First-principles data

We ran DFT (PBEsol) on nickel monosilicide (Pmmn) (-1.2% biaxial strain in the (100) plane) (remark: without LO-TO splitting) and found that its maximum zone-center phonon frequency (no LO-TO splitting) is 432 1/cm. Measurements on NiSi (Pnma) find a highest zone-centre phonon of 398 cm⁻¹ (film, Raman scattering at room temperature).
We ran DFT (r2SCAN) on Sc5InN6 (P2/m) (-1% uniaxial strain along [010]) (remark: without LO-TO splitting) and found that its maximum zone-center phonon frequency (no LO-TO splitting) is 658 1/cm.
We ran PET-OMat-S (machine-learned potential) on zirconium silicate (Cmmm) (remark: without LO-TO splitting) and found that its maximum zone-center phonon frequency (no LO-TO splitting) is 816 1/cm. In the lab, ZrSiO4 (zircon, tetragonal, I41/amd) shows a highest zone-centre phonon of 1008 cm⁻¹ (Raman spectroscopy).
We ran r²SCAN+D3(BJ) on Cu2InAlO4 (P-3m1) (remark: without LO-TO splitting) and found that its maximum zone-center phonon frequency (no LO-TO splitting) is 772 1/cm.
We ran DFT-LDA on Ba2BiO6Ta (I4/m) (+1.2% uniaxial strain along [001]) (remark: without LO-TO splitting) and found that its maximum zone-center phonon frequency (no LO-TO splitting) is 774 1/cm.
We ran MACE-MPA-0 (machine-learned potential) on CoCu3 (Imm2) (remark: without LO-TO splitting) and found that its maximum zone-center phonon frequency (no LO-TO splitting) is 243 1/cm.
We ran PET-OMAD-S (machine-learned potential) on α′-Ag3In (+1.6% biaxial strain in the (111) plane, other dimensions held) (remark: without LO-TO splitting) and found that its maximum zone-center phonon frequency (no LO-TO splitting) is 146 1/cm.
When MgScAlO4 (R3m) (+1% biaxial strain in the (0001) plane) is calculated with DFT (PBE) (remark: without LO-TO splitting), the maximum zone-center phonon frequency (no LO-TO splitting) is 706 1/cm. Experimentally, unstrained MgScAlO4 (alloy, R-3m) has a highest zone-centre phonon of 840 cm⁻¹ (polarised Raman scattering).
When low cristobalite (silica) (-1% uniaxial strain along [001]) is calculated with Vashishta (force field) (remark: without LO-TO splitting), the maximum zone-center phonon frequency (no LO-TO splitting) is 594 1/cm. Experiment gives unstrained SiO2 (P41212) a highest zone-centre phonon of 1196 cm⁻¹ (powder, infrared spectroscopy).
We ran PET-OMat-S (machine-learned potential) on Mn3Pd (P-6m2) (remark: without LO-TO splitting) and found that its maximum zone-center phonon frequency (no LO-TO splitting) is 258 1/cm.
We ran DFT (r2SCAN) on L10 GaTi (+1.2% uniaxial strain along [001]) (remark: without LO-TO splitting) and found that its maximum zone-center phonon frequency (no LO-TO splitting) is 264 1/cm.
When trigonal selenium (-2.4% biaxial strain in the (0001) plane) is calculated with optB88-vdW (remark: without LO-TO splitting), the maximum zone-center phonon frequency (no LO-TO splitting) is 188 1/cm. In experiments on unstrained Se (trigonal, P3121), the highest zone-centre phonon is 237 cm⁻¹ (A1 Raman).
When AsIn4P2Sb (P-4m2) (at 8 GPa) is calculated with DFT (PBEsol) (remark: without LO-TO splitting), the maximum zone-center phonon frequency (no LO-TO splitting) is 342 1/cm.
We ran PET-OMat-S (machine-learned potential) on Co7Mn (P4/mmm) (remark: without LO-TO splitting) and found that its maximum zone-center phonon frequency (no LO-TO splitting) is 265 1/cm.
We ran PET-OMAD-S (machine-learned potential) on WMo2Si6 (C222) (-1.5% uniaxial strain along [010]) (remark: without LO-TO splitting) and found that its maximum zone-center phonon frequency (no LO-TO splitting) is 411 1/cm.
When a two-dimensional (2D) nanosheet of germanium selenide (+3% biaxial strain in its plane) is calculated with DFT (PBE) (remark: without LO-TO splitting), the maximum zone-center phonon frequency (no LO-TO splitting) is 237 1/cm.
We ran PET-OMat-S (machine-learned potential) on AlGa7P8 (P-4m2) (remark: without LO-TO splitting) and found that its maximum zone-center phonon frequency (no LO-TO splitting) is 451 1/cm.
When O5TiW (Pmc21) is calculated with SevenNet-0 (machine-learned potential) (remark: without LO-TO splitting), the maximum zone-center phonon frequency (no LO-TO splitting) is 978 1/cm.
When As2GaIn2P (Imm2) (+1.5% biaxial strain in the (100) plane) is calculated with vdW-DF-C09 (remark: without LO-TO splitting), the maximum zone-center phonon frequency (no LO-TO splitting) is 310 1/cm.
We ran PET-MAD-S 1.6 (machine-learned potential) on AgInPdTi (F-43m) (remark: without LO-TO splitting) and found that its maximum zone-center phonon frequency (no LO-TO splitting) is 223 1/cm.
We ran PET-OMAD-S (machine-learned potential) on GaN2Y (P3m1) (remark: without LO-TO splitting) and found that its maximum zone-center phonon frequency (no LO-TO splitting) is 685 1/cm.
We ran DFT (PBEsol) on Bi2Th (P4/nmm) (at 2 GPa) (remark: without LO-TO splitting) and found that its maximum zone-center phonon frequency (no LO-TO splitting) is 125 1/cm.
We ran PET-OMat-S (machine-learned potential) on Nb2C (R-3m) (remark: without LO-TO splitting) and found that its maximum zone-center phonon frequency (no LO-TO splitting) is 627 1/cm.
We ran DFT (PBE) on AuHg2Sc (Fm-3m) (remark: without LO-TO splitting) and found that its maximum zone-center phonon frequency (no LO-TO splitting) is 157 1/cm.
We ran PET-MAD-S 1.6 (machine-learned potential) on GeMgSb2Zn (P-6m2) (remark: without LO-TO splitting) and found that its maximum zone-center phonon frequency (no LO-TO splitting) is 243 1/cm.
When LaO6V2Y (P4/mmm) is calculated with CHGNet 0.3.0 (machine-learned potential) (remark: not the ground state; without LO-TO splitting), the maximum zone-center phonon frequency (no LO-TO splitting) is 570 1/cm.
We ran DFT (PBEsol) on MgO2Zn (I41/amd) (+0.5% uniaxial strain along [100]) (remark: without LO-TO splitting) and found that its maximum zone-center phonon frequency (no LO-TO splitting) is 495 1/cm.
We ran PET-OMat-S+D3(BJ) (machine-learned potential) on BrCl2Lu2P (P2/m) (remark: without LO-TO splitting) and found that its maximum zone-center phonon frequency (no LO-TO splitting) is 378 1/cm.
When NaH (Fm-3m) (-1% biaxial strain in the (001) plane) is calculated with PBE+D3(BJ) (remark: doubtful; without LO-TO splitting), the maximum zone-center phonon frequency (no LO-TO splitting) is 601 1/cm. In experiments on unstrained NaH (Fm-3m), the highest zone-centre phonon is 500.3 cm⁻¹ (powder, zone-centre TO phonon).
We ran MACE-MPA-0+D3(BJ) (machine-learned potential) on TiSiO4 (Cmmm) (remark: without LO-TO splitting) and found that its maximum zone-center phonon frequency (no LO-TO splitting) is 853 1/cm.
We ran DFT-LDA on Al2AsP (P3m1) (+0.5% uniaxial strain along [11-20]) (remark: without LO-TO splitting) and found that its maximum zone-center phonon frequency (no LO-TO splitting) is 463 1/cm.
When GaN3ScY (Imm2) is calculated with DFT-LDA (remark: without LO-TO splitting), the maximum zone-center phonon frequency (no LO-TO splitting) is 594 1/cm.